Crystal  Space group  System  Theory  Remark  Result  lab value
trigonal Th2C(01-12)  P-3m1, No. 164  -  r2SCAN meta-GGA  -  surface energy 1.06 J/m²  -
monoclinic LiCa3AlAs2Se2(10-2)  P2/m, No. 10  -  r²SCAN+rVV10  -  surface energy 0.71 J/m²  -
triclinic LiY7Ni7SiF40  P1, No. 1  -  r²SCAN+U  -  density 3.88 g/cm³  -
tetragonal Hf9Co6Sb10  P-4, No. 81  -  r²SCAN+rVV10  -  density 10.08 g/cm³; energy above competing phases 99 meV/atom; cohesive energy 5.30 eV/atom  -
cubic IrCuBe2  Fm-3m, No. 225  H_i center  r2SCAN meta-GGA  in a cell of 16 atoms  binding energy of one added H atom -1.08 eV; volume that one added H atom takes up 3.8 Å³  -
orthorhombic Ho6Ni13Ga3  Cmcm, No. 63  -  r2SCAN meta-GGA  4f moments left out; the magnetic order is undecided  net moment 0.03 μB per atom  -
hexagonal Ca3BiBO3  P63/mmc, No. 194  -  r2SCAN meta-GGA  -  energy of formation -2.37 eV per atom  -
tetragonal Mg3Pt5B2  P4/mbm, No. 127  -  r2SCAN meta-GGA  -  density 12.78 g/cm³; cohesive energy 5.20 eV/atom; states at Fermi level 0.333 per eV per atom  -
monoclinic TiV2O7(110)  C2/c, No. 15  -  r2SCAN meta-GGA  -  ionization potential 8.70 eV  -
cubic Y32RhBi15Sb16  Pm-3m, No. 221  -  r2SCAN meta-GGA  -  bulk modulus 62 GPa  -
Sr9Bi2Te6  P-3m1  neutral Te vacancy  r²SCAN+rVV10  -  change of the net moment by a vacancy 0.00 μB  -
hexagonal Ge3Si3N8  P-6, No. 174  -  HSE06 hybrid DFT  -  calculated least direct gap 4.86 eV; calculated band gap with spin-orbit coupling 4.86 eV; density 4.35 g/cm³; energy above competing phases 11 meV/atom  -
cubic Ti3ON3(100)  I-43m, No. 217  -  RPBE  -  adsorption energy of CO by RPBE -0.27 eV  -
tetragonal Ca5LaCu16Al7  P4/mmm, No. 123  H_i center  r2SCAN meta-GGA  -  binding energy of one added H atom 1.20 eV; volume that one added H atom takes up -3.1 Å³; change of the cell's net moment with one H atom added -0.91 μB  -
tetragonal LaNiGe  P4/nmm, No. 129  -  a learned potential, on a structure that the potential relaxed and DFT didn't  -  volume by a learned potential, on a structure that it relaxed and DFT didn't 20.55 Å³ per atom; formation energy by a learned potential, on a structure that it relaxed and DFT didn't -0.725 eV per atom; energy above rivals by a learned potential, on a structure that it relaxed and DFT didn't 32 meV per atom  -
monoclinic TeSe5  C2, No. 5  -  r²SCAN+rVV10  -  bulk modulus 22 GPa  -
tetragonal CdZnTe2(103)  I-42d, No. 122  -  r²SCAN+rVV10  -  surface energy 0.54 J/m²  -
monoclinic Co4GeP3(100)  P21/m, No. 11  -  RPBE  -  adsorption energy of CO by RPBE -1.36 eV  -
cubic tricobalt tetraoxide  -  -  r²SCAN+U  -  volume 9.4 Å³ per atom  volume = 9.37 Å³/atom (diffraction)
tetragonal TiNi2Pt(212)  P4/mmm, No. 123  non-spin-polarized  r2SCAN meta-GGA  -  surface energy 2.43 J/m²  -
tetragonal YAgTe2(101)  P-421m, No. 113  -  r²SCAN+rVV10  -  surface energy 0.61 J/m²  -
cubic Sc8ON7  Fm-3m, No. 225  -  r2SCAN meta-GGA  -  net moment 0.00 μB per atom  -
tetragonal TaMo2Sn  P4/nmm, No. 129  non-spin-polarized  r2SCAN meta-GGA  -  energy of formation 0.01 eV per atom  -
Ho3Pt2  P4/mbm  -  r2SCAN meta-GGA  -  volume 23.0 Å³ per atom  -